At the r2SCAN level, trigonal La₈Li₂O₂₆Si₆ (space group No. 147) shows a volume of 13.4 Å3/atom.

According to r2SCAN, monoclinic Ca₇F₄₈Nb₈Sn (space group No. 8) has a volume of 18.8 Å3/atom.

According to r2SCAN, ScHf3Zr2C4N2 (space group Pmma) has a volume of 12.4 Å3/atom.

At the r2SCAN level, CaMgPt6 (space group Fm-3m) shows a volume of 16.0 Å3/atom.

At the HSE06 level, Cu2SiSe3 (space group P31) shows a volume of 21.0 Å3/atom.

At the r2SCAN level, beta-NaFeO2-type GeN₂Zn shows a volume of 11.3 Å3/atom. As measured, it has a volume of 11.40 Å³/atom (diffraction).

At the r2SCAN level, Ca7Ta8O27 (space group R3m) shows a volume of 13.5 Å3/atom.

According to r2SCAN+U+rVV10, trigonal CuGd₂O₄Rb (space group No. 164) has a volume of 16.7 Å3/atom.

According to r2SCAN+D4, 2H-Se₂V has a volume of 20.7 Å3/atom.

At the r2SCAN level, tetragonal CsIn₉Li₂Pt₆ (space group No. 129) shows a volume of 22.6 Å3/atom.

At the r2SCAN level, KTl3UO5 (space group Cm) shows a volume of 19.7 Å3/atom.

At the PBEsol level, triclinic Ge₁₅SbTa₄₈ (space group No. 1) shows a volume of 17.1 Å3/atom.

According to r2SCAN, trigonal Ca₈Sn₂Te₉ (space group No. 164) has a volume of 33.7 Å3/atom.

According to r2SCAN, orthorhombic Ba₃NTe (space group No. 74) has a volume of 37.8 Å3/atom.

According to r2SCAN+U, LiLa2FeO6 (space group I-42m) has a volume of 14.4 Å3/atom.

According to r2SCAN, LaCoSi (space group P4/nmm) has a volume of 20.2 Å3/atom.

According to r2SCAN, CsHf12B16Bi7 (space group P3m1) has a volume of 17.7 Å3/atom.

At the r2SCAN level, triclinic Li₂Mg₂Se₆Si₃Te₃ (space group No. 1) shows a volume of 27.2 Å3/atom.

According to r2SCAN, Zn2TeSe (space group R3m) has a volume of 25.6 Å3/atom.

According to r2SCAN+rVV10, trigonal Mg₁₆SnTe₁₈ (space group No. 143) has a volume of 33.9 Å3/atom.

According to r2SCAN+rVV10, rhombohedral CsHf₄N₅ (space group No. 166) has a volume of 13.6 Å3/atom.

According to optB86b-vdW, hexagonal HgMoTe₂ (space group No. 187) has a volume of 26.8 Å3/atom.

At the r2SCAN level, monoclinic Ca₃Li₄N₆Si₂ (space group No. 12) shows a volume of 11.1 Å3/atom.

According to r2SCANh, triclinic CuMg₃₁N₃₂NbTi₇ (space group No. 1) has a volume of 11.8 Å3/atom.

According to r2SCAN, triclinic LaN₈O₂₄Sr₁₅Ta₇Tc (space group No. 1) has a volume of 14.7 Å3/atom.

At the r2SCAN level, tetragonal Be₉Cu₂Pt (space group No. 115) shows a volume of 9.0 Å3/atom.

According to vdW-DF-cx, rhombohedral AlHO₂ (space group No. 160) has a volume of 7.9 Å3/atom. Measurements on AlHO2 (Pnma) find a volume of 7.38 Å³/atom (diffraction).

At the r2SCAN+U level, ramsdellite MnO2 (space group Pnma) shows a volume of 10.0 Å3/atom. In experiments on it, the volume is 9.87 Å³/atom (diffraction).

According to r2SCAN, orthorhombic Au₅MgRa₃ (space group No. 59) has a volume of 30.5 Å3/atom.

According to r2SCAN, orthorhombic S₅Ta₉ (space group No. 39) has a volume of 18.0 Å3/atom.

At the r2SCAN level, orthorhombic O₆Pt₃Sr (space group No. 65) shows a volume of 12.4 Å3/atom.

At the r2SCAN+rVV10 level, monoclinic ordered Mg₀.₅Cd₀.₅Te₀.₂₅Se₀.₇₅ (space group No. 5) shows a volume of 28.7 Å3/atom.